First-principles data

Mg2SSe (space group P-4m2, #115), uniaxially strained by -1% along [110]; PW91; calculated band gap 2.83 eV
NaSbF6 (space group Fm-3m, #225); PBE0@PBE; calculated band gap 8.22 eV
CaZrO3 (space group P3m1, #156), (0001) biaxial strain, ε = -1%; PBE; calculated band gap 3.40 eV
AlGa2N3 (space group P3m1, #156); PBEsol; calculated band gap 2.12 eV; vs measured: AlGa2N3 (alloy, P63mc): band gap 4.09 eV (film, photoluminescence peak)